rev-vdW-DF2 gives GeSnS₂Te₂ (P3̄m1) a volume of 24.5 Å³ per atom.

DFT-PBEsol predicts that Al₂Ir₂FeMnTi₂ (P4̄m2) has a volume of 13.1 Å³ per atom.

OFR2 gives MoLiPO (Pmma) (biaxially strained by +1.2% in the (100) plane) a volume of 14.4 Å³ per atom.

DFT-HSE06 gives Zn₅RuSc (P4/mmm) (biaxially strained by +2.4% in the (001) plane) a volume of 17.4 Å³ per atom.

DFT-PBEsol predicts that Nb₅B₆ (Cmmm) (biaxially strained by -1.6% in the (100) plane) has a volume of 10.4 Å³ per atom.

r²SCAN+D3(BJ) predicts that TiSn3SSe7 (P3m1) has a volume of 24.8 Å³ per atom.

rev-vdW-DF2 predicts that CrV₂S₄Se₂ (P3m1) has a volume of 18.1 Å³ per atom.

DFT-r2SCAN predicts that NbTiN₂ (P4/mmm) (biaxially strained by +0.8% in the (001) plane) has a volume of 10.3 Å³ per atom.

PET-OMat-S (machine-learned potential) gives Sn₃Hg₅ (P4/mmm) a volume of 26.3 Å³ per atom.

DFT-r2SCAN predicts that ZnIr₃V₂ (P4/mmm) has a volume of 13.8 Å³ per atom.

DFT-r2SCAN gives Ba4Sr3MgGe4 (Pm) a volume of 34.5 Å³ per atom.

MACE-MPA-0 (machine-learned potential) gives Te₂SeSO₈ (Cm) a volume of 16.4 Å³ per atom.

Experimentally, C14H24N2NiO15P4 (C2/c) at ambient pressure has a volume of 9.56 Å³/atom (293 K, diffraction). r²SCAN+rVV10 gives C₁₄H₂₄N₂NiO₁₅P₄ (C2/c) (at 1 GPa) a volume of 8.8 Å³ per atom.

DFT-PBEsol gives Hf₃SiO₈ (I4̄2m) a volume of 10.5 Å³ per atom.

SG4 gives Mg₅PbSe₄Te₂ (P3m1) a volume of 30.2 Å³ per atom.

PBEsol+D3(BJ) gives MgSr₂Cl₆ (C2/m) a volume of 22.9 Å³ per atom.

DFT-PBEsol gives TiAgCu₃Te₄ (I222) (biaxially strained by -0.8% in the (001) plane) a volume of 23.9 Å³ per atom.

DFT (LDA) gives SeOCl₂ (Pca2₁) a volume of 19.2 Å³ per atom.

DFT-r2SCAN gives Pb5Sn2Te7 (Immm) (Immm order with 48% unlike pairs) a volume of 34.2 Å³ per atom.

PET-MAD-S 1.6 (machine-learned potential) predicts that Zn₂CdMg₃S₆ (Cm) has a volume of 22.1 Å³ per atom.

mBEEF gives CsTaI6 (C2/m) a volume of 51.9 Å³ per atom.

vdW-DF2 gives Pt₅Cr (P4/mmm) a volume of 16.5 Å³ per atom.

PET-OMat-S (machine-learned potential) predicts that LiSeAsS (Cm) has a volume of 21.0 Å³ per atom.

PET-OMat-S (machine-learned potential) gives CuZn₂Gd₂ (C2/m) a volume of 21.6 Å³ per atom.

SevenNet-l3i5 (machine-learned potential) predicts that Mg₄FeHf (F4̄3m) (remark: not the ground state) has a volume of 20.2 Å³ per atom.

rigid-ion Morse (force field) gives SrAl2SnO6 (R32) a volume of 10.5 Å³ per atom.

mBEEF gives OsTa₃ (Pm3̄n) (uniaxially strained by -1.5% along [110]) a volume of 16.3 Å³ per atom.

rev-vdW-DF2 predicts that PtLaSi₂ (Cmcm) has a volume of 19.8 Å³ per atom.

EAM (force field) gives Mo₂Ta (Fd3̄m) a volume of 17.3 Å³ per atom.

MACE-MPA-0 (machine-learned potential) gives LuYO₃ (Pnma) a volume of 13.6 Å³ per atom.

As measured, CaH2 (Pnma) has a volume of 11.98 Å³/atom (diffraction). DFT-r2SCAN gives CaH₂ (Fm3̄m) (Pa-3 starting geometry) a volume of 13.3 Å³ per atom.

DFT-r2SCAN predicts that Nb6FePd (Pm-3) has a volume of 16.7 Å³ per atom.